Computed values

## Fe$_2$Ga (#65), at 12 gigapascals
PBEsol results
volume: 11.1 Å³ per atom

## CSi$_2$N$_4$ (#11)
HSE06@PBE results
calculated band gap: 3.61 eV

## Ba$_4$BiSb (#107), -2.4% biaxial (001) strain at constant perpendicular cell length
PBE results
density of states within about 0.2 eV of the Fermi level: 0.664 states/eV per atom
energy relative to the unstrained cell: 7.916 meV/atom
mean in-plane stress, positive in tension: -1.202 GPa

## Ag$_2$S (#63), under biaxial strain of -0.5% in the (001) plane
MACE-MPA-0 (machine-learned potential) results
remark: doubtful: it relaxed to a cell whose proportions differ from the given one's by over 8%
energy relative to the unstrained cell: 0.291 meV/atom
mean in-plane stress, positive in tension: -0.412 GPa

## SbVSe4 (P-6m2), +2% biaxial strain in the (11-20) plane
LDA results
net magnetic moment: 0.15 μB per atom

## FeTaSe4, sheet, +3.6% uniaxial strain along a shortest lattice vector
PBE results
work function: 4.83 eV

## HfVS$_4$ (#119), at 5 gigapascals
LDA results
density of states within about 0.2 eV of the Fermi level: 0.501 states/eV per atom
largest spin moment on one atom: 0.000 μB

## RhCd$_2$ (#123), under biaxial strain of -0.8% in the (001) plane
WC results
remark: without LO-TO splitting
highest zone-center phonon frequency: 240 cm⁻¹

## InSb3Se2Te4 (Cm)
PBE+D3(BJ) results
calculated band gap: 0.00 eV

## MoSiC$_2$ (#156)
PET-MAD-S 1.6 (machine-learned potential) results
formation energy: 0.11 eV per atom

## Na4ReN2S (P4/mmm)
MACE-MPA-0 (machine-learned potential) results
formation energy: -0.39 eV per atom

## SrHF (#216), under biaxial strain of -0.75% in the (001) plane
HSE06@PBE results
calculated smallest direct gap: 5.941 eV

## PbSnSe3 (R3m)
LDA results
lowest optical phonon at the zone centre (negative if imaginary): 39.82 cm⁻¹

## CdSr$_3$F$_8$ (#12)
PET-MAD-S 1.6 (machine-learned potential) results
lowest optical phonon at the zone centre (negative if imaginary): 81.26 cm⁻¹

## defect chalcopyrite CdGa$_2$Se$_4$
PBE results
mean electron effective mass: 0.14 electron masses
expt.: electron mass 0.14 m_e (single crystal, 13 K, analysis of measured exciton spectra)

## CaAgAs (#194), in the CaAuAs lattice
SevenNet-0 (machine-learned potential) results
shear modulus (Hill average): 16.19 GPa
Young's modulus (Hill average): 43.72 GPa
elastic constant C11: 105.1 GPa
elastic constant C12: 78.15 GPa
elastic constant C13: 24.65 GPa
elastic constant C33: 45.93 GPa

## Mn3WSb4 (P2/m)
PBEsol results
formation energy: 0.17 eV per atom

## Se (#221)
MACE-MPA-0 (machine-learned potential) results
remark: doubtful: it includes the strain energy of another functional's geometry
energy relative to the C2/m structure: -16.91 meV/atom

## GaAl$_2$ (#164)
PBE results
remark: without LO-TO splitting
highest zone-center phonon frequency: 258 cm⁻¹

## ReMo$_3$S$_8$ (#187)
PW91 results
density of states within about 0.4 eV of the Fermi level: 0.259 states/eV per atom

## MgZnPI, sheet, +3% uniaxial strain in its plane, at right angles to a shortest lattice vector, other dimensions held
HSE06@PBE results
remark: doubtful
electron affinity: 1.89 eV

## Mg$_3$BiPAs$_2$ (#187), at 0.5 gigapascals
PBEsol results
change in volume: -1.117 %

## Sc$_3$Zn$_2$CdGa$_3$O$_{12}$ (#8), -3% strain applied along the [010] axis
AM05 results
calculated band gap: 2.22 eV

## TaNiSi4 (F222)
PBE results
density of states within about 0.2 eV of the Fermi level: 0.662 states/eV per atom

## CuZn$_4$O$_5$ (#160)
PBEsol results
density of states within about 0.2 eV of the Fermi level: 0.318 states/eV per atom
spin polarisation near the Fermi level: -28.61 %
largest spin moment on one atom: 0.235 μB

## Hf$_2$S$_2$SeTe (#8), +2.25% [010]/[100] shear strain
rev-vdW-DF2 results
density of states within about 0.4 eV of the Fermi level: 0.185 states/eV per atom
energy relative to the unstrained cell: 0.567 meV/atom
shear stress: 0.331 GPa

## CsCu2Br3 (Cmcm)
PBEsol+D3(BJ) results
calculated band gap: 1.46 eV
expt.: optical gap 3.89 eV (powder, photoluminescence excitation peak at room temperature)

## Ba$_2$TiSnO$_6$ (#25), under biaxial strain of +1% in the (010) plane
PET-OMat-S (machine-learned potential) results
volume: 14.3 Å³ per atom

## In$_4$Ga$_2$N$_3$As$_3$ (#8)
PBE results
mean distance from the N site to its 4 nearest neighbours: 2.221 Å

## InGa$_7$P$_5$As$_3$ (#8)
PBE results
lattice constant a: 26.21 Å
lattice constant b: 3.996 Å
lattice constant c: 6.927 Å
density: 4.515 g/cm³
mean distance to the nearest neighbour: 2.413 Å
β of the conventional cell: 95.06 °

## MgFeTe$_2$ (#115)
revPBE results
remark: not the ground state
lowest optical phonon at the zone centre (negative if imaginary): 57.44 cm⁻¹

## ZrWSe$_8$ (#89)
WC results
remark: doubtful: it includes the strain energy of another functional's geometry
formation energy: -0.53 eV per atom